Ba2CaIrO6 (Fm-3m): calculated and measured properties

### Lattice constant a
| source | value | notes |
|---|---|---|
| PBEsol | 8.324 Å | calculated |
| LDA | 8.254 Å | calculated |
| measured | 8.364 Å | 298 K, diffraction |

### Volume
| source | value | notes |
|---|---|---|
| SevenNet-0 (machine-learned potential) | 15.16 Å³/atom | calculated |
| r2SCAN+rVV10 | 14.48 Å³/atom | calculated |
| HSE06 | 14.56 Å³/atom | calculated |
| r²SCAN | 14.66 Å³/atom | calculated |
| PBEsol | 14.42 Å³/atom | calculated |
| PBE | 14.97 Å³/atom | calculated |
| measured | 14.63 Å³/atom | 298 K, diffraction |